Computed values

According to DFT-PBEsol, ordered Sn$_{0.5}$Ge$_{0.5}$Se (P$\bar{1}$) has a mean atomic volume of 23.8 Å3/atom.

According to DFT-PBEsol, TaRu4NiAl2 (R-3m) has a mean atomic volume of 13.5 Å3/atom.

At the PET-OMat-S (machine-learned potential) level, Pd$_2$Sn$_3$ (P6$_3$/mmc) shows a mean atomic volume of 22.2 Å3/atom.

According to DFT-PBEsol, ordered In$_{0.6}$Al$_{0.4}$P$_{0.6}$Sb$_{0.4}$ (Imm2) has a mean atomic volume of 26.6 Å3/atom.

At the MACE-MPA-0 (machine-learned potential) level, CuPt$_4$Ag$_3$ (P3m1) shows a mean atomic volume of 16.0 Å3/atom.

According to DFT-r2SCAN, UCr$_2$ (Imma) has a mean atomic volume of 14.7 Å3/atom.

At the DFT-PBEsol level, LiGaCl$_4$ (I$\bar{4}$) shows a mean atomic volume of 26.6 Å3/atom.

According to r2SCAN+SOC, ordered Rb$_2$Zr$_{0.5}$Ti$_{0.5}$As$_2$ (I222) has a mean atomic volume of 35.7 Å3/atom.

At the PET-OMat-S (machine-learned potential) level, Cd5OTe4 (I-4m2) (at 2 GPa) shows a mean atomic volume of 29.8 Å3/atom.

At the HSE06+D3 level, C34H44 (P-1) (at 4.5 GPa) shows a mean atomic volume of 6.7 Å3/atom. In the lab, C34H44 (P-1) at ambient pressure shows a volume of 8.63 Å³/atom (223 K, diffraction).

According to SOGGA, ordered HgS$_{0.2}$Se$_{0.2}$Te$_{0.6}$ (R3m) has a mean atomic volume of 31.2 Å3/atom.

According to DFT-r2SCAN, Cu3NO3Se (R3c) has a mean atomic volume of 12.9 Å3/atom.